[r2SCAN] Ta5NbN3 in Cm, No. 8, -1% biaxial strain in the (001) plane: unit cell dimension a = 5.234 angstrom, unit-cell parameter b = 9.084 angstrom, lattice parameter c = 4.983 angstrom, crystallographic density Dx = 14.57 g/cc, nearest-neighbor distance averaged over all atoms = 2.139 angstrom, shortest bond length from N to its first coordination sphere = 2.133 angstrom
[PBE+U] K3VO3F2 in Fmm2, No. 42: unit cell dimension a = 10.62 angstrom, unit-cell parameter b = 11.88 angstrom, lattice parameter c = 10.43 angstrom
[PBE] CoNiF4 in Cmmm, +1.2% biaxial strain in the (001) plane: unit cell dimension a = 6.768 angstrom, unit-cell parameter b = 6.773 angstrom, lattice parameter c = 3.117 angstrom, crystallographic density Dx = 4.501 g/cc, nearest-neighbor distance averaged over all atoms = 2.046 angstrom, shortest bond length from Ni to its first coordination sphere = 2.042 angstrom
[PBEsol] ScInSiGeO7 in P1, -2.4% biaxial strain in the (001) plane: unit cell dimension a = 4.713 angstrom, unit-cell parameter b = 5.306 angstrom, lattice parameter c = 5.543 angstrom, crystallographic density Dx = 4.723 g/cc, nearest-neighbor distance averaged over all atoms = 1.748 angstrom, shortest bond length from In to its first coordination sphere = 2.098 angstrom
[PBEsol] Pb3ZrTi2O9 in Pmm2, No. 25, +0.75% uniaxial strain along [100]: unit cell dimension a = 3.993 angstrom, unit-cell parameter b = 11.78 angstrom, lattice parameter c = 4.246 angstrom, crystallographic density Dx = 7.920 g/cc, nearest-neighbor distance averaged over all atoms = 2.022 angstrom, shortest bond length from Pb to its first coordination sphere = 2.479 angstrom
[r2SCAN] TiNbRu4Al2 in R-3m, No. 166, -1% biaxial strain in the (0001) plane: unit cell dimension a = 4.273 angstrom, lattice parameter c = 21.33 angstrom, crystallographic density Dx = 8.848 g/cc, nearest-neighbor distance averaged over all atoms = 2.617 angstrom, shortest bond length from Nb to its first coordination sphere = 2.625 angstrom, largest Nb–ligand distance in the first coordination shell = 2.667 angstrom
[LDA] IrHf2NbO8 in Cmm2, +2.4% uniaxial strain along [100]: unit cell dimension a = 6.840 angstrom, unit-cell parameter b = 6.737 angstrom, lattice parameter c = 6.134 angstrom, crystallographic density Dx = 9.048 g/cc, nearest-neighbor distance averaged over all atoms = 1.996 angstrom, shortest bond length from Hf to its first coordination sphere = 2.019 angstrom
[PBE] Mn3Co2Ni in P4/mmm, No. 123, +0.8% biaxial strain in the (001) plane: unit cell dimension a = 2.906 angstrom, lattice parameter c = 8.552 angstrom, crystallographic density Dx = 7.847 g/cc, nearest-neighbor distance averaged over all atoms = 2.495 angstrom, shortest bond length from Ni to its first coordination sphere = 2.523 angstrom, largest Ni–ligand distance in the first coordination shell = 2.523 angstrom
[PBE+D3(BJ)] AlB5P6 in P-62m, No. 189, at 6 GPa: unit cell dimension a = 5.707 angstrom, lattice parameter c = 6.101 angstrom, crystallographic density Dx = 2.575 g/cc, nearest-neighbor distance averaged over all atoms = 1.875 angstrom, shortest bond length from Al to its first coordination sphere = 2.155 angstrom, largest Al–ligand distance in the first coordination shell = 2.155 angstrom
[PBEsol] Ta2TiVC4 in P2/m, -2% biaxial strain in the (010) plane: unit cell dimension a = 5.184 angstrom, unit-cell parameter b = 3.113 angstrom, lattice parameter c = 5.226 angstrom, crystallographic density Dx = 10.63 g/cc, nearest-neighbor distance averaged over all atoms = 2.112 angstrom, shortest bond length from Ta to its first coordination sphere = 2.150 angstrom
[rVV10] FeBN2 in P-6m2, No. 187: unit cell dimension a = 2.827 angstrom, crystallographic density Dx = 3.501 g/cc, nearest-neighbor distance averaged over all atoms = 1.632 angstrom
[PBEsol] TiW in Cmmm, No. 65, -2% biaxial strain in the (001) plane: unit cell dimension a = 3.076 angstrom, unit-cell parameter b = 4.417 angstrom, lattice parameter c = 4.521 angstrom, crystallographic density Dx = 12.53 g/cc, nearest-neighbor distance averaged over all atoms = 2.691 angstrom, shortest bond length from W to its first coordination sphere = 2.691 angstrom
[PBE] Ta5NbC6 in P-6: unit cell dimension a = 5.307 angstrom, lattice parameter c = 6.032 angstrom, crystallographic density Dx = 12.07 g/cc, nearest-neighbor distance averaged over all atoms = 2.170 angstrom, shortest bond length from Nb to its first coordination sphere = 2.221 angstrom, largest Nb–ligand distance in the first coordination shell = 2.221 angstrom
[PBEsol] CoNi4Cu5 in P-6m2, No. 187, -3% biaxial strain in the (0001) plane: unit cell dimension a = 2.392 angstrom, lattice parameter c = 20.93 angstrom, crystallographic density Dx = 9.792 g/cc, nearest-neighbor distance averaged over all atoms = 2.392 angstrom, shortest bond length from Cu to its first coordination sphere = 2.392 angstrom, largest Cu–ligand distance in the first coordination shell = 2.528 angstrom
[r2SCAN] hexagonal nickel selenide: unit cell dimension a = 3.652 angstrom, lattice parameter c = 5.262 angstrom, crystallographic density Dx = 7.522 g/cc, nearest-neighbor distance averaged over all atoms = 2.485 angstrom, shortest bond length from Ni to its first coordination sphere = 2.485 angstrom, largest Ni–ligand distance in the first coordination shell = 2.631 angstrom [lab value: a = 3.661, c = 5.358 Å (single crystal, single-crystal X-ray diffraction), density = 7.2 g/cm³ (hexagonal, 298 K)]
[PBE] Ga2PAs in Pmc21, +2.4% uniaxial strain along [010]: unit cell dimension a = 3.941 angstrom, unit-cell parameter b = 7.029 angstrom, lattice parameter c = 6.509 angstrom, crystallographic density Dx = 4.519 g/cc, nearest-neighbor distance averaged over all atoms = 2.422 angstrom, shortest bond length from Ga to its first coordination sphere = 2.402 angstrom